DFT results

r²SCAN predicts that Ca4SnAs4 in P21 has a heat of formation of -1.10 eV atom⁻¹.

HSE predicts that TlBa$_{15}$W$_{7}$TcO$_{40}$ in Cm has a heat of formation of -2.59 eV atom⁻¹.

HSEsol predicts that Sc2SiO5 in Pnnm has a heat of formation of -3.51 eV atom⁻¹.

r²SCAN+rVV10 predicts that PbPdO2 in Imma has a heat of formation of -0.97 eV atom⁻¹.

r²SCAN+rVV10 predicts that GaAlSe$_{3}$ in R3m has a heat of formation of -0.83 eV atom⁻¹.

When Ga2O3 (C2/m) is measured, the formation enthalpy is -1090 kJ/mol, or -2.26 eV/atom (monoclinic beta). HSE predicts that monoclinic gallia has a heat of formation of -1.96 eV atom⁻¹.

r²SCAN predicts that CsCa$_{2}$W$_{2}$ReO$_{12}$ in C2/c has a heat of formation of -2.56 eV atom⁻¹.

r²SCAN gives Na$_{2}$LiCuAl$_{4}$Si$_{2}$ in I4/mmm a heat of formation of -0.13 eV atom⁻¹.

r²SCAN+U+rVV10 predicts that CuReO$_{4}$ (copper(I) perrhenate) in I4$_{1}$/a has a heat of formation of -1.45 eV atom⁻¹.

r²SCAN predicts that defect chalcopyrite cadmium gallium sulfide has a heat of formation of -0.84 eV atom⁻¹.

r²SCAN predicts that MgCdPtO$_{4}$ in P4$_{1}$22 has a heat of formation of -1.56 eV atom⁻¹.

r²SCAN+rVV10 gives PbSn3O8 in P2/m a heat of formation of -1.71 eV atom⁻¹.